Calculated properties

hybrid DFT (HSE06) run on Ba3V2O7 (space group I4/mmm), on the lattice of Ba3Zr2O7 finished: net magnetic moment μ = 0.17 μB/atom
DFT (PBEsol) run on CoFe3B4 (space group Pm) finished: net magnetic moment μ = 0.42 μB/atom
WC run on FePtPdNi (space group Pmmm), (010) in-plane biaxial strain of -3.6% finished: net magnetic moment μ = 1.15 μB/atom
DFT (PBEsol) run on Ca2RuO4 (space group Cmce), +1% biaxial strain in the (001) plane finished: net magnetic moment μ = 0.16 μB/atom
DFT (PBEsol) run on AuCoAs (space group P-62m) finished: net magnetic moment μ = 0.29 μB/atom
DFT (r2SCAN) run on Rb2MnSn2O6 (space group C2221) finished: net magnetic moment μ = 0.45 μB/atom
DFT (PBE) run on NiFe (space group P4/nmm), relaxed from Cmme finished: net magnetic moment μ = 1.55 μB/atom; vs experimental value: Fe0.5Ni0.5 (alloy, Fm-3m): saturation moment per atom = 1.56 μB (single crystal, 300 K, disordered, volume magnetization)
DFT (r2SCAN) run on CoNi2 (space group P-3m1) finished: net magnetic moment μ = 1.07 μB/atom
DFT (PBE) run on Mn2InSb (space group P-6m2) finished: net magnetic moment μ = 1.12 μB/atom
DFT (PBEsol) run on 4H-SrMnO3 (space group P63/mmc) (remark: not the ground state) finished: net magnetic moment μ = 0.60 μB/atom
DFT (r2SCAN) run on Be3CuO4 (space group Amm2) finished: net magnetic moment μ = 0.13 μB/atom
DFT (r2SCAN) run on MnPdNi2 (space group Pmmm) finished: net magnetic moment μ = 0.00 μB/atom
DFT (PBE) run on Pd2Ni3Si3As6 (space group I-43m) finished: net magnetic moment μ = 0.00 μB/atom
PBE+U run on Cu2AgF3 (space group P-3m1) finished: net magnetic moment μ = 0.04 μB/atom
DFT (PBEsol) run on NiCu9 (space group P-6m2) finished: net magnetic moment μ = 0.01 μB/atom
DFT (PBEsol) run on beta-FeB (space group Pnma), (001) in-plane biaxial strain of +0.8% finished: net magnetic moment μ = 0.57 μB/atom; vs experimental value: unstrained FeB (beta-FeB type, Pnma): saturation moment per atom = 0.55 μB (4 K, magnetometry)